HfZrSe4, sheet, +1% uniaxial strain along a shortest lattice vector; rVV10; theoretical band gap: 0.34 eV
ordered Sn0.5Ge1.5SiN4 [Pm], uniaxially strained by +0.8% along [100]; GGA-PBEsol; lattice constant a: 8.089 Å; lattice constant b: 3.074 Å; lattice constant c: 8.048 Å; density: 4.830 g/cm³; mean distance to the nearest neighbour: 1.800 Å; shortest distance from Si to its first shell of neighbours: 1.740 Å
AsSbSe2Te, two-dimensional crystal; GGA-PBEsol (remark: doubtful); electron affinity: 4.73 eV
YGaN2 [P-4m2]; HSE06@PBE; theoretical smallest direct gap: 2.791 eV
Sn2OF5 [C2/m]; GGA-PBEsol; electron effective mass: 0.47 m_e
ordered ReS1.25Se0.75 [P3m1]; PBE+D3(BJ); density: 8.975 g/cm³; mean distance to the nearest neighbour: 2.441 Å; lattice constant a: 3.150 Å; lattice constant c: 24.58 Å; mean distance from the Re site to its 6 nearest neighbours: 2.451 Å
2H-Ge; GGA-PBE (remark: without LO-TO splitting); highest zone-center phonon: 278 cm-1 [experiment: highest zone-centre phonon = 299 cm⁻¹ (4-layer polytype, powder, Raman)]
ordered Hg0.5Zn0.5Se [P3m1], uniaxially strained by -2% along [0001]; Stillinger-Weber (force field); energy relative to the unstrained cell: 2.037 meV/atom; uniaxial stress, positive in tension: -1.289 GPa
PtTiTe4 [P2/m]; DFT-LDA (remark: doubtful: it includes the strain energy of another functional's geometry); formation energy: -0.46 eV/atom
SnCdO3 [R32], uniaxially strained by +2.25% along [1-100]; GW (G0W0 from PBEsol); theoretical smallest direct gap: 1.458 eV [experiment: unstrained SnCdO3 (Pnma): band gap = 3.0 eV (powder)]
ZrSr2CN4 [C2/m]; GGA-PBE; volume: 14.0 Å³/atom
GeSi2N4 [Cc]; revPBE+D3(BJ); volume: 10.0 Å³/atom